Computed values

- H4CdZnO4 (P2/m), sheet, 1 layer: r2SCAN+D3(BJ) ionisation energy 4.31 eV
- gallium telluride, Te_Ga^× defect (site 2 of 3) in a sheet, 36-atom cell: DFT (PBEsol) (remark: doubtful) ionisation energy 4.62 eV
- ordered GaSe0.5S0.5, S_Se^× defect in a sheet, 48-atom cell: AM05 ionisation energy 5.38 eV
- TiSn3S7Se, two-dimensional (2D) nanosheet: DFT (PBE) ionisation energy 6.47 eV
- titanium orthosilicate(110) slab (I41md), 6.6 Å film: DFT (PBE) ionisation energy 7.70 eV
- chalcopyrite copper indium sulfide(110) slab (I-42d), 7.9 Å film: revPBE ionisation energy 4.99 eV; vs expt.: CuInS2 (I-42d): ionisation energy 5.05 eV
- Mg5SSe3Te (Imm2), (100) surface, 4.3 Å film: AM05 ionisation energy 5.58 eV
- indium monosulfide, two-dimensional (2D) nanosheet: DFT (PBE) ionisation energy 6.38 eV
- wurtzite GeC (P63mc), (10-10) surface, 16.9 Å film, hydrogen-capped: DFT (PBE) ionisation energy 4.33 eV
- Bi2Sb2SeTe2S3, two-dimensional (2D) nanosheet: revPBE+D3(BJ) ionisation energy 5.27 eV
- ordered AlP0.5As0.5(11-20) slab (P3m1), 4.0 Å film: DFT (PBEsol) ionisation energy 5.85 eV
- ZB indium phosphide(110) slab, 6.2 Å film: PW91 ionisation energy 5.21 eV; vs expt.: ionisation energy 5.85 eV ((110) face, photoemission)
- In2Ga2SeS3, two-dimensional (2D) nanosheet: PBE+D4 (remark: doubtful) ionisation energy 6.14 eV
- diamond (carbon), (111) face, 10.3 Å film, hydrogen-capped: optB88-vdW ionisation energy 3.68 eV
- WTe2, sheet: HSE06 hybrid DFT ionisation energy 5.03 eV
- Sb4SSe2Te3, v_Se^× defect (3-fold site) in a sheet, 20-atom cell: PBE+D3(BJ) (remark: doubtful) ionisation energy 4.28 eV
- AgCuIn2S4 (I-4), (100) surface, 14.0 Å film: DFT (PBEsol) ionisation energy 5.12 eV
- ScGaO3 (C2/m), (100) surface, 18.8 Å film: DFT-LDA ionisation energy 6.84 eV
- CsCl-type potassium iodide(110) slab, 15.4 Å film: DFT (PBE) ionisation energy 5.03 eV; vs expt.: KI (Fm-3m): ionisation energy 7.3 eV (photoemission threshold)
- ZnSnS2 (R3m), two-dimensional (2D) nanosheet, 1 layer: DFT-LDA (remark: doubtful) ionisation energy 6.04 eV
- InBNP (P3m1), (11-20) surface, 10.1 Å film: PW91 ionisation energy 4.58 eV
- YSc2N3(110) slab (I4/mmm), 9.3 Å film: DFT (PBE) ionisation energy 3.17 eV
- rock-salt lithium chloride(110) slab (Fm-3m), 5.4 Å film: HSE06 hybrid DFT ionisation energy 7.23 eV
- ordered Hf0.5Zr0.5O2(100) slab (Pmmn), 3.6 Å film: DFT (PBEsol) ionisation energy 6.14 eV
- ordered Zr0.5Ti0.5S2(010) slab (P21/m), 7.3 Å film: DFT (PBE) ionisation energy 6.07 eV
- Cd2HgS2Se(11-20) slab (P3m1), 4.3 Å film: MS2 ionisation energy 5.92 eV
- TiSnS4(110) slab (Imma), 10.0 Å film: DFT (PBEsol) ionisation energy 6.21 eV
- SrBiO2Cl (Cmcm), (100) surface, 5.7 Å film: r2SCAN+D3(BJ) ionisation energy 6.37 eV
- periclase (magnesium oxide), (001) face, 12.7 Å film: DFT (PBE) ionisation energy 5.23 eV; vs expt.: MgO (Fm-3m): ionisation energy 6.7 eV (MIES)
- 2H-WSSe, two-dimensional (2D) nanosheet, 3 layers: PBE+D3(BJ) (remark: doubtful) ionisation energy 3.65 eV
- wurtzite boron nitride(11-20) slab, 6.4 Å film: DFT (PBEsol) ionisation energy 6.54 eV
- magnesium telluride(110) slab (F-43m), 11.5 Å film: DFT (PBE) ionisation energy 5.80 eV